Q: What does r2SCAN+D3(BJ) give for MoS3TeZr (#156) (pressurized to 4 GPa)?
A: The volume per atom is 20 A^3/atom.

Q: What does SevenNet-l3i5 (machine-learned potential) give for PtScZn (#63)?
A: The volume per atom is 18 A^3/atom.

Task: estimate the r2SCAN meta-GGA result for AlGaNP (#160) (+0.5% isotropic strain within the (0001) plane).
Answer: volume per atom 16 A^3/atom

Task: estimate the PET-OMat-S (machine-learned potential) result for Cd2MgTe3 (#156).
Answer: volume per atom 36 A^3/atom

Q: What does GGA-PBEsol give for CaO6Ta2 (#12)?
A: The volume per atom is 14 A^3/atom.
In experiments on CaO6Ta2 (Pnma), the volume is 12.41 Å³/atom (diffraction).

Q: What does GGA-PBEsol give for Ge4SSeTe2 (R3m) (-1% biaxial strain in the (0001) plane)?
A: The volume per atom is 23 A^3/atom.

Q: What does GGA-PBEsol give for BiBr3CdCl3Rb (#1)?
A: The volume per atom is 35 A^3/atom.

Task: estimate the PET-OMAD-S (machine-learned potential) result for KO3Ta (#221) (initially P4mm).
Answer: volume per atom 13 A^3/atom
As measured, it has a volume of 12.69 Å³/atom (298 K, diffraction).

Task: estimate the HSE12 result for MgMnPt2 (#47) (pressurized to 3 GPa).
Answer: volume per atom 15 A^3/atom

Task: estimate the r2SCAN+D3(BJ)-ATM result for Ca5N4SeSr3 (#8).
Answer: volume per atom 24 A^3/atom

Q: What does r2SCAN meta-GGA give for CGe3Si2 (#156) (+0.8% isotropic strain within the (11-20) plane)?
A: The volume per atom is 18 A^3/atom.

Q: What does optB86b-vdW give for Ni2Si2Ti (#139)?
A: The volume per atom is 13 A^3/atom.

Task: estimate the PET-OMat-S (machine-learned potential) result for AlLa2O6Sc (#148).
Answer: volume per atom 12 A^3/atom

Task: estimate the SevenNet-l3i5 (machine-learned potential) result for Ta4CoSi (I422).
Answer: volume per atom 16 A^3/atom

Q: What does GGA-PBEsol give for Ge3Si6Sn (#44) (+3% isotropic strain within the (100) plane)?
A: The volume per atom is 23 A^3/atom.

Task: estimate the GGA-PBEsol result for TiS (P-62m).
Answer: volume per atom 16 A^3/atom
In the lab, TiS (R-3m) shows a volume of 14.86 Å³/atom (diffraction).

Q: What does DFT-LDA give for MgCu2SiSe4 (Pmn21) (-1.2% uniaxial strain along [010])?
A: The volume per atom is 21 A^3/atom.
Measurements on unstrained MgCu2SiSe4 (Pmn21) find a volume of 21.98 Å³/atom (293 K, diffraction).

Task: estimate the r2SCAN meta-GGA result for Hg2P4SiSn (#82).
Answer: volume per atom 23 A^3/atom

Q: What does PET-MAD-S 1.6 (machine-learned potential) give for NbO5W (#38)?
A: The volume per atom is 13 A^3/atom.

Q: What does MACE-MPA-0+D3(BJ) (machine-learned potential) give for KMg4Sb3 (#166)?
A: The volume per atom is 29 A^3/atom.

Q: What does GGA-PBEsol give for CuSbTe (#31)?
A: The volume per atom is 23 A^3/atom.

Q: What does GGA-PBEsol give for GeLa3 (#221)?
A: The volume per atom is 28 A^3/atom.

Task: estimate the GGA-PBEsol result for As2HfSn2Zr (#99).
Answer: volume per atom 21 A^3/atom

Task: estimate the GGA-PBEsol result for CaIrSn (#129).
Answer: volume per atom 23 A^3/atom